Computed values

Tl2CO (P3m1), on the lattice of In2CO; DFT-PBEsol; average nearest-neighbor distance 2.186 Å; Tl-site bond length averaged over the 4 nearest neighbours 2.204 Å
Sc2Ta2Al3 (P6/mmm); DFT (LDA) (remark: doubtful: it includes the strain energy of another functional's geometry); formation enthalpy -0.34 eV/atom
Sn5MgO6 (P4mm); SCAN; direction-averaged hole mass mh (harmonic mean) 1.312 m_e
α′-Ag3In (Pm-3m); SevenNet-0 (machine-learned potential); longitudinal wave speed cL in a polycrystal 3.150 km s⁻¹; S-wave velocity of the polycrystalline material 1.110 km s⁻¹; Debye characteristic temperature from elastic data 140.7 K
ScAl3O6 (R3), -1.5% biaxial strain in the (0001) plane, other dimensions held; DFT (LDA); average electron effective mass 2.30 m_e
SnPtTe4 (P2/m), -1% biaxial strain in the (010) plane; DFT (LDA) (remark: doubtful); mean density of states in a window of roughly ±0.2 eV centred on EF 0.396 states/eV per atom
HfSe2 (hafnium diselenide) (Fm-3m); SCAN (remark: doubtful); mean density of states in a window of roughly ±0.2 eV centred on EF 0.245 states/eV per atom; Fermi velocity averaged over the Fermi surface 5.099 10⁵ m/s
Ba2RuPbO6 (P4/mmm); DFT-PBEsol; calculated band gap 0.00 eV
AlMoCo6 (P4/mmm); DFT-PBE; mass density 8.723 g/cc; average nearest-neighbor distance 2.510 Å; lattice constant a 3.594 Å; cell length c 7.023 Å; Al-site bond length averaged over the 12 nearest neighbours 2.519 Å
MgZnO2 (Cm), +1% biaxial strain in the (010) plane; MACE-MPA-0 (machine-learned potential); V/N 12.4 A^3/atom
CoO (cobalt(II) oxide) (P42/mmc); DFT (LDA); V/N 8.9 A^3/atom [observed: CoO (Fm-3m): volume 9.68 Å³/atom (diffraction)]
ordered Sn0.5Si0.25Ge0.25S2 (Pmmm); DFT-PBEsol; V/N 21.0 A^3/atom
HfSiC2 (P63mc), +1% biaxial strain in the (0001) plane; HSE06@PBE; calculated band gap 1.92 eV
Ag2Al2SeS3 (C2); MACE-MPA-0 (machine-learned potential); V/N 22.7 A^3/atom
TiZr2VN4 (P4mm); MACE-MPA-0 (machine-learned potential) (remark: without LO-TO splitting); highest optical phonon frequency at Γ 604 cm-1
ScCuSTe (Pmm2), -2% uniaxial strain along [001]; rSCAN; V/N 21.4 A^3/atom
wurtzite magnesium telluride (P63mc), -1.5% biaxial strain in the (0001) plane; GW (G0W0@PBE); calculated band gap 3.72 eV [observed: unstrained MgTe (β, wurtzite, P63mc): band gap 3.49 eV (direct)]
ordered Na0.5Li0.5Cl0.5Br0.5 (R3m), at 0.5 GPa; DFT (LDA); calculated band gap 4.58 eV
WReO6 (P4/mmm), at 3 GPa; DFT (LDA); mean density of states in a window of roughly ±0.2 eV centred on EF 0.162 states/eV per atom
Ag2LiCl2Br (P3m1), +3% biaxial strain in the (0001) plane, other dimensions held; DFT-PBEsol; energy difference ΔE with respect to the unstrained lattice 8.903 meV atom⁻¹; average in-plane stress (tensile positive) 2.346 GPa
CrFeNi2 (Pmmm); SevenNet-l3i5 (machine-learned potential); bulk modulus 221 GPa
Ge2Bi2SeTe4 (Cm); DFT-PBEsol (remark: doubtful: the gap is so narrow that the bands may be inverted); direction-averaged hole mass mh (harmonic mean) 0.218 m_e
TaV3O8 (Cmmm), -0.8% biaxial strain in the (100) plane; DFT-PBEsol (remark: doubtful: the average over energy may be far from the value at the Fermi level itself, and can even change the other way); mean density of states in a window of roughly ±0.4 eV centred on EF 0.417 states/eV per atom; spin polarisation near the Fermi level 83.95 %
trigonal Te (P3121), +2.4% biaxial strain in the (0001) plane; PBE+D3(BJ) (remark: without LO-TO splitting); highest optical phonon frequency at Γ 129 cm-1 [observed: unstrained Te (crystalline tellurium, P3121): highest zone-centre phonon 142 cm⁻¹ (Raman scattering)]